Calculated properties

| formula | symmetry | case | functional | Mn²⁺ photoluminescence (PL) energy [eV] |
|---|---|---|---|---|
| Cd(OH)2·H2O | P21/m | - | a hybrid's calculation of manganese's light (HSE06 ΔSCF on r2SCAN+U's structure, scaled to measurement) | 1.67 |
| tetragonal CdP2O6 | No. 82 | - | a hybrid's calculation of manganese's light (HSE06 ΔSCF on r2SCAN+U's structure, scaled to measurement) | 2.35 |
| orthorhombic TlMgCl3 | No. 62 | - | a hybrid's calculation of manganese's light (HSE06 ΔSCF on r2SCAN+U's structure, scaled to measurement) | 1.95 |
| orthorhombic Na2ZnSi2O6 | No. 43 | ion: Mn2+ | a hybrid's calculation of manganese's light (HSE06 ΔSCF on r2SCAN+U's structure, scaled to measurement) | 2.22 |
| monoclinic Ca(H2PO2)2 | No. 15 | - | a hybrid's calculation of manganese's light (HSE06 ΔSCF on r2SCAN+U's structure, scaled to measurement) | 2.12 |
| monoclinic Li2MgGeO4 | No. 7 | - | a hybrid's calculation of manganese's light (HSE06 ΔSCF on r2SCAN+U's structure, scaled to measurement) | 2.27 |
| tetragonal BaZnBr4 | No. 88 | - | a hybrid's calculation of manganese's light (HSE06 ΔSCF on r2SCAN+U's structure, scaled to measurement) | 2.29 |
| rhombohedral Ba2MgB6O12 | No. 148 | - | a hybrid's calculation of manganese's light (HSE06 ΔSCF on r2SCAN+U's structure, scaled to measurement) | 2.01 |
| beta-Zn2P2O7 | No. 12 | - | a hybrid's calculation of manganese's light (HSE06 ΔSCF on r2SCAN+U's structure, scaled to measurement) | 1.75 |
| CdZnSiS4 | I-4 | ion: Mn2+ | a hybrid's calculation of manganese's light (HSE06 ΔSCF on r2SCAN+U's structure, scaled to measurement) | 1.94 |
| tetragonal LiZn2GaO4 | No. 121 | - | a hybrid's calculation of manganese's light (HSE06 ΔSCF on r2SCAN+U's structure, scaled to measurement) | 2.34 |
| hexagonal CaZnOS | No. 186 | - | a hybrid's calculation of manganese's light (HSE06 ΔSCF on r2SCAN+U's structure, scaled to measurement) | 1.93 |
| tetragonal CdClF | No. 129 | ion: Mn2+ | a hybrid's calculation of manganese's light (HSE06 ΔSCF on r2SCAN+U's structure, scaled to measurement) | 1.95 |
| melilite-type Sr2MgGe2O7 | - | - | a hybrid's calculation of manganese's light (HSE06 ΔSCF on r2SCAN+U's structure, scaled to measurement) | 2.37 |
| tetragonal Ba2ZnF6 | No. 139 | - | a hybrid's calculation of manganese's light (HSE06 ΔSCF on r2SCAN+U's structure, scaled to measurement) | 1.98 |
| triclinic CsZnSnF5 | No. 2 | - | a hybrid's calculation of manganese's light (HSE06 ΔSCF on r2SCAN+U's structure, scaled to measurement) | 1.95 |